monoclinic Al2NbO8Ta [Cm], neutral oxygen-site vacancy (site 7 of 8), 36-atom supercell
functional: hybrid DFT (HSE06)
calculated widest gap near the Fermi level: 3.385 eV
calculated gap between filled and empty levels: 1.819 eV

rhombohedral Al4Ga3P7 [R3]
functional: DFT (r2SCAN)
calculated widest gap near the Fermi level: 1.922 eV
calculated gap between filled and empty levels: 1.922 eV

hexagonal HNa3Te [P6_3/mmc]
functional: hybrid DFT (HSE06)
calculated widest gap near the Fermi level: 3.393 eV
calculated gap between filled and empty levels: 3.393 eV

rhombohedral perovskite lanthanum aluminum oxide, mercury replacing aluminum, substituted fraction x = 1/14
functional: PBE0
remark: doubtful: the run may have ended in a false, metastable or unconverged electronic or spin state
calculated widest gap near the Fermi level: 4.422 eV
calculated gap between filled and empty levels: 0.000 eV
observed: undoped LaAlO3 (R-3c): band gap = 5.6 eV (single crystal, optical measurement)

trigonal GeSi3 [P31m]
functional: hybrid DFT (HSE06)
calculated widest gap near the Fermi level: 0.966 eV
calculated gap between filled and empty levels: 0.966 eV

monoclinic O8Ta2Zn3 [C2/c], lanthanum replacing tantalum, substituted fraction x = 1/4
functional: hybrid DFT (HSE06)
remark: doubtful: a hybrid seldom loses a moment, so this one has probably kept a false state from its start
calculated widest gap near the Fermi level: 2.847 eV
calculated gap between filled and empty levels: 1.980 eV
net spin moment of the cell: 0.000 μB
largest spin moment on one atom: 0.805 μB
observed: undoped O8Ta2Zn3 (C2/c): band gap = 4.5 eV (powder, UV-Vis diffuse reflectance)

trigonal HfS4Se2Zr2 [P-3m1], arsenic replacing selenium, substituted fraction x = 1/8
functional: HSE06+D3(BJ)
calculated widest gap near the Fermi level: 0.595 eV
calculated gap between filled and empty levels: 0.000 eV

cubic Ba2O6TiZr [Fm-3m]
functional: DD-r2SCANH
calculated widest gap near the Fermi level: 4.453 eV
calculated gap between filled and empty levels: 4.453 eV
observed: Ba2O6TiZr (alloy, Pm-3m): band gap = 3.3 eV (diffuse reflectance)

Be2SnSiAs4 [I-4]
functional: DFT (PBEsol)
calculated widest gap near the Fermi level: 0.557 eV
calculated gap between filled and empty levels: 0.557 eV

rhombohedral AgCNO [R-3], cobalt replacing silver, doped with 8.33% cobalt
functional: DD-RSH-CAM
calculated widest gap near the Fermi level: 3.462 eV
calculated gap between filled and empty levels: 3.462 eV
net spin moment of the cell: 2 μB
largest spin moment on one atom: 2.247 μB

HfAsO4F [C2/m]
functional: hybrid DFT (HSE06)
calculated widest gap near the Fermi level: 6.836 eV
calculated gap between filled and empty levels: 6.836 eV

Cd4HgS3Te2 [Cm]
functional: mBEEF
calculated widest gap near the Fermi level: 0.632 eV
calculated gap between filled and empty levels: 0.632 eV